compound & symmetry & functional & remark & magnetic moment [μ_B/atom] & measured \\
\hline
La$_3$PbH & No. 221 & r2SCAN meta-GGA & - & 0.34 & - \\
GePBr$_7$ & No. 160 & r2SCAN+rVV10 & - & 0.00 & - \\
AgGa & No. 62 & r2SCAN meta-GGA & - & 0.00 & - \\
SrTl$_2$Ga$_2$ & No. 139 & r2SCAN meta-GGA & - & 0.00 & - \\
KCuZrSe$_3$ & No. 63 & r2SCAN+rVV10 & - & 0.00 & - \\
BaSr2GeBr2 & P-3m1 & r2SCAN+rVV10 & - & 0.00 & - \\
rhombohedral LaAlO3 & R-3c & r2SCAN+rVV10 & - & 0.00 & - \\
ScRh$_3$H$_5$ & No. 111 & r2SCAN meta-GGA & - & 0.00 & - \\
AgBr & No. 166 & vdW-DF-cx & - & 0.00 & - \\
LiMgZnGa & No. 216 & GGA-PBE & - & 0.00 & - \\
CaAlGe & No. 194 & r2SCAN meta-GGA & - & 0.00 & - \\
CeSi & No. 62 & r2SCAN meta-GGA & the magnetic order is undecided & 0.00 & saturation moment per atom = 0.875 μB (orthorhombic FeB-type, single crystal) \\
KPO$_3$ & No. 14 & r2SCAN meta-GGA & - & 0.00 & - \\
Hf$_3$SiO$_8$ & No. 8 & r2SCAN meta-GGA & - & 0.00 & - \\
LiMg4In & Cmmm & r2SCAN meta-GGA & - & 0.00 & - \\
KCdZn$_3$P$_3$ & No. 160 & r2SCAN meta-GGA & - & 0.00 & - \\
Na3NiGaSi & P-3m1 & r2SCAN+rVV10 & - & 0.00 & - \\
LiMn$_2$O$_3$(OH)$_3$ & No. 8 & r2SCAN+rVV10 & - & 0.00 & - \\
PdSeS & Cc & r2SCAN meta-GGA & - & 0.00 & - \\
LaRuSiH & No. 129 & r2SCAN meta-GGA & - & 0.00 & - \\
Ba2GaSn3H & P3m1 & r2SCAN+rVV10 & - & 0.00 & - \\
SrCd$_4$ & No. 139 & r2SCAN meta-GGA & - & 0.00 & - \\
Sr3Rh4Sn4 & I-43m & r2SCAN meta-GGA & - & 0.00 & - \\
Be4SbI5 & Pmm2 & r2SCAN+rVV10 & - & 0.00 & - \\